Computed values

| crystal | symmetry | functional | rigidity modulus [GPa] | E [GPa] | lab value |
|---|---|---|---|---|---|
| Mn6NiMg7O14 | R-3 | r²SCAN+U | 97 | 244 | - |
| Cr4ScTmSi4 | P4/mmm | r2SCAN meta-GGA | 65 | 161 | - |
| PdK2H4 | I4/mmm | r2SCAN meta-GGA | 8 | 22 | - |
| Mn3Ti8N12 | C2/m | GGA-PBEsol | 169 | 416 | - |
| magnesium metagermanate | Cc | r2SCAN meta-GGA | 45 | 113 | - |
| Nb2Ti2La3Ba2O15 | P-3c1 | r2SCAN meta-GGA | 65 | 168 | - |
| W2Tc2H3 | Pbam | r2SCAN meta-GGA | 186 | 465 | - |
| Li3Nb3Mo4B20 | Immm | r2SCAN meta-GGA | 231 | 536 | - |
| MgCaTe2 | P3m1 | r²SCAN+rVV10 | 11 | 31 | - |
| FeRu2B | P-6m2 | r2SCAN meta-GGA | 132 | 337 | - |
| barium metaantimonate | P-31m | r2SCAN meta-GGA | 44 | 114 | - |
| AlBe9Fe9Si8 | I4mm | r2SCAN meta-GGA | 157 | 377 | - |
| BaHg2As2O8 | P21/c | r2SCAN meta-GGA | 18 | 48 | - |
| Ti4HfMnN5 | P4/nmm | r2SCAN meta-GGA | 171 | 411 | - |
| lead bismuth oxybromide | I4mm | r²SCAN+rVV10 | 29.5 | 75.2 | - |
| Mn4PdPt3 | I4/mmm | r2SCAN meta-GGA | 90 | 230 | - |
| Mn3TeCl10 | Pnn2 | r²SCAN+rVV10 | 16 | 42 | - |
| KHgAs | P63/mmc | r²SCAN+rVV10 | 20 | 49 | - |
| tungsten dinitride | P63/mmc | r2SCAN meta-GGA | 241 | 595 | - |
| Tl2Mn(SO4)2·6H2O | P21/c | r²SCAN+U+rVV10 | 9 | 25 | - |
| SiTe4 | P-4 | r2SCAN meta-GGA | 9 | 22 | - |
| TaTi2C3 | Pnma | r2SCAN meta-GGA | 220 | 527 | - |
| manganic oxide | C2/c | r²SCAN+U | 75 | 196 | - |
| TlMn2CsSb2 | P4mm | r²SCAN+rVV10 | 10 | 25 | - |
| AsTeBr | F-43m | r²SCAN+rVV10 | 12 | 31 | - |
| Ni3Mo7O20 | Cmmm | r²SCAN+U | 96 | 250 | - |
| FeSi-type GaPt | - | r2SCAN meta-GGA | 62 | 169 | - |
| FeLi2F4 | P21/c | r²SCAN+U | 42 | 109 | - |
| Bi2Sb | R-3m | r²SCAN+rVV10 | 11 | 30 | - |
| Ni4Co3V | I4/mmm | r2SCAN meta-GGA | 100 | 259 | - |
| triiron tetraoxide | P21/m | r²SCAN+U | 61 | 163 | Fe3O4 (Fd-3m): shear modulus 55.5 GPa (ultrasonic interferometry in a multi-anvil press); Fe3O4 (cubic, Fd-3m): Young's modulus 230 GPa (293 K, polycrystal average from single-crystal data) |
| InBi | F-43m | r²SCAN+rVV10 | 16 | 43 | - |